In the lab, IrSn4 (I41/acd) shows a volume of 22.66 Å³/atom (diffraction). alpha-IrSn4 was studied in GGA-PBE, where its volume per atom equals 24 Å^3/atom.
strontium hydroxychloride [No. 186] was studied in r²SCAN+rVV10, where its volume per atom equals 18 Å^3/atom.